Compound	Space group	System	Method	Result	measured
monoclinic TiWO₅	No. 9	-	DFT (PBEsol)	computed widest DOS gap near the Fermi level E_F 2.009 eV; computed occupied-unoccupied gap 2.009 eV	-
hexagonal Sr₂H₃NO₆	No. 189	-	DFT (r2SCAN)	E_form -1.7 eV/atom	-
monoclinic germanium	No. 12	-	DFT (PBEsol)	volume 24 Å^3/atom	Ge (Fd-3m): volume 22.63 Å³/atom (298 K, diffraction)
orthorhombic GaAl₂As₃	No. 44	-	PBE+D4	computed band gap 1.4 eV	-
(010)-oriented monoclinic Ga₂Al₂P₃As surface	No. 8	3.9 Å thick film	WC	computed E_g (direct) 2.115 eV	-
zinc-blende AlP	F-43m	(110) surface, 9.7 Å film	DFT (PBE)	electron affinity (EA) 4.7 eV	-
rhombohedral PtAu	No. 166	Nᵢ⁰, 32-atom cell, Au-rich growth conditions	DFT (PBEsol)	E_f 2.1 eV	-
(001)-oriented B20 rhodium monogermanide surface	No. 198	9.7 Å thick film	DFT (r2SCAN)	computed band gap 0.0 eV	bulk RhGe (P213): band gap 0 eV (metallic, no gap)
(100)-oriented monoclinic MgZn₅O₆ surface	No. 5	14.5 Å thick film	PBE+D3(BJ)	electron affinity (EA) 4.8 eV	-
copper	-	(111) thin film, ca. 10 Å thick, outermost copper exchanged for nickel	DFT (PBEsol)	net magnetization 0.1 μB/atom	-
tetragonal Pb₄Al₂TaNbO₁₂	No. 139	Alᵢ⁰, 40-atom simulation cell	DFT (PBE)	maximum atomic displacement in the host lattice 0.647 Å	-
trigonal Ag₂MnSiO₄	No. 164	Pb_{Ag}, 12.5% Pb-doped, at a (0001) biaxial strain of +3% (ordered structure's axes)	DFT (PBEsol)	unit-cell edge length a 2.845 Å; cell parameter along the c axis 15.68 Å; average bond length at the dopant site (8 nearest neighbors) 2.857 Å; lattice volume change on a per-atom basis -0.979 %	-